{"compound": "triclinic ZnBiO3", "space_group": "#2", "system": "neutral oxygen vacancy defect (site 5 of 6), 40 atoms/cell", "method": "HSE06", "calculated largest energy gap near the Fermi level [eV]": 2.195, "calculated HOMO-LUMO gap [eV]": 2.195}
{"compound": "tetragonal NbPd9Al2", "space_group": "#123", "system": "neutral niobium vacancy defect, 48 atoms/cell", "method": "PBEsol", "remark": "doubtful: the cells may differ in a second way, such as a distortion that only some of them made, so their differences needn't come from the stated change", "mean density of states in a window of roughly ±0.4 eV centred on EF [states/eV per atom]": 0.577}
{"compound": "trigonal FeCoNi3", "space_group": "#156", "method": "LDA", "mean density of states in a window of roughly ±0.4 eV centred on EF [states/eV per atom]": 1.390, "spin polarization near the Fermi level [%]": -36.08, "maximum spin magnetic moment on a single atom [Bohr magnetons]": 2.148}
{"compound": "tetragonal rubidium aluminate", "space_group": "#122", "system": "(110) slab, film 7.9 angstroms in thickness", "method": "WC", "ionisation energy [eV]": 4.48}
{"compound": "Ti2FeIr", "space_group": "Fm-3m", "method": "LDA", "total magnetic moment per atom [μ_B/atom]": 0.18}
{"compound": "orthorhombic TaPt", "space_group": "#51", "system": "neutral platinum-on-tantalum antisite defect (site 1 of 2), 24 atoms/cell", "method": "PBEsol", "mean density of states in a window of roughly ±0.4 eV centred on EF [states/eV per atom]": 0.621}
{"compound": "Sc4GaAl3N8", "space_group": "Cm", "system": "Si substituting for N (site 6 of 8), 1 in 24", "method": "LDA", "remark": "doubtful", "calculated largest energy gap near the Fermi level [eV]": 0.558}
{"compound": "tetragonal AuAg15In4", "space_group": "#123", "system": "neutral silver vacancy defect (site 5 of 6), relative to the pure elements, supercell of 40 atoms", "method": "PBEsol", "E_f [eV]": 0.81}
{"compound": "monoclinic zinc tungstate", "system": "selenium replacing oxygen (2-fold site), site fraction 1/16", "method": "r2SCAN+D3(BJ)-ATM", "calculated largest energy gap near the Fermi level [eV]": 2.671, "calculated HOMO-LUMO gap [eV]": 2.671}
{"compound": "tetragonal Fe2CoPt", "space_group": "#119", "system": "(100) slab, film 7.2 angstroms in thickness", "method": "BEEF-vdW", "work function φ [eV]": 4.75}
{"compound": "In2Ga4PAs5", "space_group": "P3m1", "system": "Pb substituting for In (next to 1 As and 3 P), 25% Pb", "method": "LDA", "remark": "doubtful", "net μ_spin per cell [Bohr magnetons]": 0.219, "maximum spin magnetic moment on a single atom [Bohr magnetons]": 0.088}
{"compound": "trigonal HfSnS2Te2", "space_group": "#156", "system": "arsenic replacing tellurium (site 4 of 4), site fraction 1/12", "method": "LDA", "remark": "doubtful: it includes the strain energy of another functional's geometry", "substitution energy E_sub [eV]": 0.66}
{"compound": "fergusonite lanthanum niobate", "system": "nickel replacing niobium, site fraction 1/4", "method": "GW (G0W0 from r2SCAN)", "calculated largest energy gap near the Fermi level [eV]": 2.208, "calculated HOMO-LUMO gap [eV]": 1.607, "experimental value": "undoped LaNbO4 (monoclinic fergusonite, C2/c): band gap 4.35 eV (powder, UV-vis diffuse reflectance)"}
{"compound": "MgRuNiAl", "space_group": "F-43m", "system": "(110) surface, 8.4 Å film", "method": "optB88-vdW", "work function φ [eV]": 4.18}
{"compound": "triclinic Ag4Al7", "space_group": "#1", "method": "LDA", "mean density of states in a window of roughly ±0.4 eV centred on EF [states/eV per atom]": 0.315}
{"compound": "trigonal Mn6CN2", "space_group": "#162", "system": "neutral interstitial hydrogen, 27 atoms/cell", "method": "PBEsol", "mean density of states in a window of roughly ±0.4 eV centred on EF [states/eV per atom]": 0.878, "spin polarization near the Fermi level [%]": 11.89, "net μ_spin per cell [Bohr magnetons]": 31.21, "maximum spin magnetic moment on a single atom [Bohr magnetons]": 1.682}